Formula & Symmetry & Case & Functional & Theoretical band gap [eV] & experimental value \\
\hline
BN & No. 187 & isolated sheet, 2-layer slab & rSCAN & 5.04 & BN (P-6m2): optical gap = 5.83 eV (film, 1 layer, UV-vis absorption) \\
LiSbF$_{2}$Br$_{2}$ (100) & No. 31 & 7.8 Å thick film & rSCAN & 3.52 & - \\